Computed values

* In3GaSe4 (P3m1), +0.5% biaxial strain in the (0001) plane: PET-MAD-S 1.6+D3(BJ) (machine-learned potential) E(ε) − E(0) 0.399 meV/atom, average in-plane normal stress (+ tensile, − compressive) 0.449 GPa
* PbSi4C5 (R3m): GFN1-xTB (tight binding) Debye temperature ΘD from the average sound velocity 672.9 K
* Ge2TeSe (Pmc2_1): B3PW91 calculated minimum direct band gap 1.225 eV
* fluorite-type cobalt disilicide, +1.6% biaxial strain in (110), no Poisson relaxation: PET-MAD-S 1.6 (machine-learned potential) frequency of the lowest Γ-point optical mode (negative values denote imaginary frequencies) 276.4 cm-1
* BiNbSe4 (P2/m), +3% (100) biaxial strain: PBE+D3(BJ) V/N 25.8 A^3/atom
* gamma-Si3N4 (Fd-3m): revPBE+D3(BJ) (remark: doubtful: it includes the strain energy of another functional's geometry) formation energy per atom -1.14 eV per atom [experiment: formation enthalpy = -776 kJ/mol, or -1.149 eV/atom (powder, oxide melt drop solution calorimetry)]
* InGaPAs (Pmm2): LDA formation energy per atom -0.26 eV per atom
* Sn2GeSi (Pmm2): LDA (remark: doubtful) electronic density of states near the Fermi level (within about 0.2 eV) 0.084 states/eV per atom
* GeSiO4 (Pc), uniaxial strain ε = +1.5% along [010]: PBEsol me* 0.61 mₑ
* Nb2V3Mo3 (Pmm2): PBE electronic density of states near the Fermi level (within about 0.2 eV) 1.030 states/eV per atom
* TiWN2 (P4/mmm): PBE electronic density of states near the Fermi level (within about 0.2 eV) 0.506 states/eV per atom
* HgCl (I4/mmm), -1% biaxial strain in the (100) plane: LDA me* 0.47 mₑ